Within LC-ωPBE, bismuth germanate [I-43d, #220] (at the r²SCAN equilibrium geometry) is found to have a calculated bandgap energy of 10.07 eV. When Bi4Ge3O12 (I-43d) is measured, the band gap is 4.1 eV (eulytite, 298 K, approximate value).

Within HSE06 hybrid DFT, NaCl-type lanthanum monosulfide is found to have a formation energy of -2.35 eV/atom. In experiments on LaS (Fm-3m), the formation enthalpy is -472.4 kJ/mol (cubic, 298 K).

Within r2SCAN0, calcite calcium carbonate is found to have an electronic contribution to the dielectric constant of 2.48. In the lab, it shows an electronic permittivity of 2.683 (calcite, in the basal plane, extrapolated from visible refractive index, refractive index dispersion).

rock-salt sodium chloride [Fm-3m, #225] was studied in r2SCAN meta-GGA, where its zone-center TO phonon frequency equals 174 cm-1. When it is measured, the zone-centre TO phonon is 164 cm⁻¹ (approximate, single infrared absorption band).

Within PBE0, CuNb3O8 [P21/c] is found to have a formation energy of -2.46 eV/atom.

Within PBE+U, monazite-type lead chromate is found to have a rigidity modulus μ of the isotropic aggregate of 15.2 GPa, an E_iso of 38.7 GPa, an isotropic Poisson's ratio of 0.274, a C11 of 80.7 GPa, a C12 of 4.5 GPa and a C13 of 21.3 GPa.

Within r2SCAN meta-GGA, WOCl4 [I4] is found to have a formation energy of -1.38 eV/atom. Measurements on it find a formation enthalpy of -671.11 kJ/mol (single crystal, 298.15 K, solution calorimetry).

Within DFT (PBEsol), gold(III) chloride [P21/c, #14] is found to have an average volume per atom of 27.6 Å^3/atom. In the lab, AuCl3 (P21/c) shows a volume of 26.81 Å³/atom (diffraction).

Na2Be4(B2O5)(BO3)2 [P1, #1] was studied in r2SCAN meta-GGA, where its cohesion energy equals 6.17 eV/atom.

Within MS2, 312 MAX phase Ti3GeC2 is found to have a net magnetic moment μ of 0.00 μB/atom.

Within r2SCAN+rVV10, CsAg5Te3 [P42/mnm, #136] is found to have a formation energy of -0.35 eV/atom.

Within PBE+D3, cadmium oxide [Fm-3m, #225] (remark: the same as without the splitting, since it is a metal in PBE+D3) is found to have a highest Γ phonon frequency (with NAC) of 249 cm-1. Experimentally, it has a zone-centre LO phonon of 65.5 meV.

Within SCAN, chalcopyrite cadmium tin arsenide [I-42d, #122] is found to have a C33 of 76.6 GPa, a C44 of 34.4 GPa and a C66 of 34.0 GPa.

Within r2SCAN+D3, Na2CdSnS4 [C2, #5] is found to have a formation energy of -0.95 eV/atom.

Within r2SCANh, B2 ScRh is found to have an average volume per atom of 16.4 Å^3/atom. Experiment gives ScRh (Pm-3m) a volume of 16.45 Å³/atom (diffraction).

Within DFT (PBE), tetragonal cesium superoxide is found to have a net magnetic moment μ of 0.33 μB/atom.